Computed values

β-As2Te3 in R-3m by r²SCAN+D4 → bulk modulus 31 GPa [measured: bulk modulus = 37 GPa (295 K, synchrotron powder XRD in a diamond anvil cell)]